formula	symmetry	system	method	remark	result	experimental value
TiSnS3Se	-	neutral S vacancy (site 4 of 6) in a sheet, 36-atom cell	HSE06 hybrid DFT	doubtful	ionization energy 6.20 eV	-
Rb2LiVS4	Fddd	(010) surface, 6.5 Å film	HSE06 hybrid DFT	-	nearest-neighbor distance averaged over all atoms 2.426 Å; vertical distance between the film's topmost and bottommost nuclei 4.913 Å; minimum distance between any two atoms 2.109 Å	-
hexagonal B6ScV2	P6/mmm, hexagonal	(10-10) facet, 13.6 Å thick film	HSE06 hybrid DFT	-	calculated bandgap 0.00 eV	-
PdGaAl	I4mm	(100) surface, 6.7 Å film	HISS	doubtful: it includes the strain energy of another functional's geometry	surface energy per unit area 1.22 J/m2	-
rhombohedral BaGe2Ni	R-3m, rhombohedral	-	r2SCAN+rVV10	-	N(E) within ~0.2 eV of E_F 0.399 states/eV per atom; mean Fermi velocity ⟨v_F⟩ 5.552 10⁵ m/s	-
Cs2MnCl6	Fm-3m	(110) surface, 3.6 Å film	PBEsol+SOC	doubtful: it includes the strain energy of another functional's geometry	surface energy per unit area 0.12 J/m2	-
tetragonal AuCo2V2	P4/mbm, tetragonal	neutral vacancy on the gold sublattice, simulation box of 30 atoms	r2SCAN meta-GGA	-	N(E) within ~0.4 eV of E_F 0.925 states/eV per atom	-
monoclinic In2Sc3Te6	C2/m, monoclinic	-	SG4	doubtful: it includes the strain energy of another functional's geometry	heat of formation -0.86 eV atom⁻¹	-
RuB	Immm	(100) surface, 8.7 Å film	DFT (PBEsol)	-	calculated bandgap 0.00 eV	-
tetragonal Cu4HfZn4	I4/mmm, tetragonal	(100) facet, 8.4 Å thick film	N12	doubtful	N(E) within ~0.2 eV of E_F 0.340 states/eV per atom	-
hexagonal Hf3InN2	P63/mmc, hexagonal	gallium substitutional on indium, 1/6 substitution	DFT (PBEsol)	-	N(E) within ~0.4 eV of E_F 0.439 states/eV per atom	-
Zr2CoGa	P21/m	Nb substituting for Zr (16-fold site), 1 in 16	HSE06 hybrid DFT	doubtful: it includes the strain energy of another functional's geometry	substitution energy E_sub 0.69 eV	-
orthorhombic Mg5SSe4	Immm, orthorhombic	(010) facet, 8.1 Å thick film	DFT (PBEsol)	-	surface energy per unit area 0.44 J/m2	-
tetragonal Au4CaCd2	I4/mmm, tetragonal	(100) facet, 7.1 Å thick film	HSE12	doubtful	E_vac − E_F 4.24 eV	-
tetragonal HfIr3Sc2	P4/mmm, tetragonal	-	PET-OMAD-S (machine-learned potential)	-	elastic modulus C44 87.83 GPa; Voigt-Reuss-Hill Poisson ratio ν_VRH 0.348; polycrystalline P-wave velocity 4.196 km s⁻¹; polycrystalline transverse sound velocity 2.027 km s⁻¹; Debye temperature from elastic constants 265.9 K	-
cubic Au4Sn3	I-43d, cubic	bismuth substitutional on tin, 1/12 substitution	HSE06 hybrid DFT	-	substitution energy E_sub 0.04 eV	-
triclinic CdO2Zn3Zr8	P1, triclinic	-	r2SCAN+D3(BJ)-ATM	-	N(E) within ~0.4 eV of E_F 0.716 states/eV per atom	-
monoclinic AgAs2Cs4Cu	C2/m, monoclinic	-	SCAN	-	electron band mass 0.43 m0	-
KAgSe	P4/nmm	-	r2SCAN meta-GGA	-	volume 25.9 Å^3/atom	volume = 25.84 Å³/atom (diffraction)
CaPt2ZnSi	P4/nmm	neutral Pt vacancy (5-fold site), 30-atom cell	GAM	-	N(E) within ~0.4 eV of E_F 0.490 states/eV per atom	-
Ga2S2Se	I41md	Sn substituting for Ga, 1 in 12	DFT (PBEsol)	-	net spin magnetisation per cell 1 μ_B; max. atomic spin moment m_s 0.208 μ_B	-
monoclinic Nb2O6V	C2/m, monoclinic	-	AK13	doubtful	reciprocal of the direction-averaged inverse hole effective mass 5.113 m0	-
tetragonal BGeNaO4	I-4, tetragonal	(100) facet, 12.1 Å thick film	r2SCAN meta-GGA	-	surface energy per unit area 1.48 J/m2	-
tetragonal Mg4Se5Zn	I-4m2, tetragonal	(100) facet, 4.1 Å thick film	PET-OMat-S (machine-learned potential)	-	surface energy per unit area 0.34 J/m2	-
hexagonal Pb7RuSn	P-6, hexagonal	-	MACE-MPA-0 (machine-learned potential)	-	G_VRH 7.86 GPa; Hill Young's modulus E_H 22.19 GPa; max. Γ phonon freq. (computed cell) 117.9 1/cm; Voigt-Reuss-Hill Poisson ratio ν_VRH 0.411; polycrystalline P-wave velocity 2.197 km s⁻¹; polycrystalline transverse sound velocity 0.855 km s⁻¹	-
trigonal C5NbSi3Ta	P3m1, trigonal	hafnium substitutional on tantalum, 1/4 substitution	OFR2	-	N(E) within ~0.4 eV of E_F 0.309 states/eV per atom	-
tetragonal AgCl3Na2	I4/mmm, tetragonal	(110) facet, 11.1 Å thick film	DFT (PBEsol)	-	ionization energy 5.19 eV	-
orthorhombic Cd2Mg	Fmmm, orthorhombic	-	r2SCAN meta-GGA	-	N(E) within ~0.4 eV of E_F 0.342 states/eV per atom	-
trigonal Al2Ga3InN6	P3m1, trigonal	neutral vacancy on the nitrogen sublattice (site 4 of 6), 36-atom supercell, elemental reference states	SevenNet-0+D3(BJ) (machine-learned potential)	-	formation energy 3.99 eV	-
tetragonal Ir2VW	P4/mmm, tetragonal	neutral vacancy on the tungsten sublattice, 32-atom supercell, elemental reference states	DFT (PBEsol)	-	formation energy 2.89 eV	-
LaCN2F	Cmcm	(100) surface, 7.7 Å film	r2SCAN meta-GGA	-	nearest-neighbor distance averaged over all atoms 1.694 Å; vertical distance between the film's topmost and bottommost nuclei 6.126 Å; minimum distance between any two atoms 1.222 Å	-
cubic Al3Co8Ga4Mn	Pm-3m, cubic	-	r2SCAN meta-GGA	-	volume 11.5 Å^3/atom	-